Calculated properties

- SnSSe in P-3m1, no. 164, nanosheet, 1L: PBE+D3(BJ) (remark: doubtful) CBM depth below vacuum 5.36 eV
- ordered Hf0.75Zr0.25N in Pm-3m, no. 221, carbon dopant on a nitrogen site (C_{N}) (next to 4 Hf and 2 Zr), 1 of 16 replaced: DFT-r2SCAN a-axis length 4.538 Å, mean dopant–neighbour distance over the 6 closest atoms 2.249 Å, per-atom volume change ΔV/V0 0.520 %
- LiC6 in P6/mmm, (10-10) surface, 3.7 Å film: DFT-r2SCAN density of electronic states g(E) within roughly 0.2 eV on either side of the Fermi level 0.164 states/eV per atom
- ScIn3O6 in R3, no. 146: SevenNet-0 (machine-learned potential) cell volume per atom 13.0 A^3/atom
- cubic CdTe (110) surface in F-43m, no. 216, thickness t = 9.3 Å: DFT-PBE CBM depth below vacuum 3.67 eV; vs expt.: CdTe (F-43m): electron affinity = 4.28 eV
- AgCuAl in Imm2, no. 44, neutral aluminum on the copper site (Al_{Cu}), pure-element reservoirs, 27-atom supercell: DFT-PBEsol E_form 0.40 eV
- PtCuAl4 in I422, no. 97: DFT-PBE a-axis length 6.126 Å, length of lattice vector c 5.014 Å, calculated density 6.469 g/cm3, average nearest-neighbour interatomic distance 2.590 Å, minimum interatomic distance 2.507 Å
- L12 Cu3Ag: EAM (force field) cell volume per atom 13.3 A^3/atom
- SnGe3O8 in C222: revPBE+D3(BJ) ΔH_mix relative to SnO2 (I41/amd) and GeO2 (I41/amd) 34.02 meV per atom
- Ta2W2Mo in Fmm2, no. 42: PET-MAD-S 1.6 (machine-learned potential) Hill shear modulus 83.19 GPa, Young's modulus E in the Hill approximation 216.6 GPa, Poisson's ratio (Voigt–Reuss–Hill average) 0.302, polycrystalline longitudinal sound velocity 4.220 km s⁻¹, transverse sound velocity vt of the polycrystalline aggregate 2.249 km s⁻¹, Debye temperature (elastic) 292.9 K
- HgMg3Zn2S4Se2 in Cm, no. 8: DFT-PBE effective mass of electrons 0.18 mₑ
- KO3Cl, film, in (010) orientation,, roughly 8 Å in thickness, outermost O sites occupied by Se: HSE06@PBE CBM depth below vacuum 2.95 eV